At the r2SCAN meta-GGA level, PtGe4 [#68] shows a volume of 17.8 Å³ per atom. When PbYb (P4/mmm) is measured, the volume is 28.72 Å³/atom (diffraction). According to r2SCAN meta-GGA, PbYb [#123] has a volume of 28.3 Å³ per atom. At the r2SCAN meta-GGA level, OsSc2Li [#225] shows a volume of 17.3 Å³ per atom. At the r2SCAN meta-GGA level, SnMnAg2S4 [#82] shows a volume of 23.6 Å³ per atom. At the r2SCAN+U level, V3SnO9 [#9] shows a volume of 13.2 Å³ per atom. At the HSE06 hybrid DFT level, Zn2GeTe4 [I-42m] shows a volume of 31.4 Å³ per atom. Experimentally, SnSb2Te4 (R-3m) has a volume of 31.94 Å³/atom (diffraction). According to rev-vdW-DF2, SnSb2Te4 [#166] has a volume of 32.6 Å³ per atom. According to r2SCAN meta-GGA, orthorhombic SnPd2 has a volume of 16.8 Å³ per atom.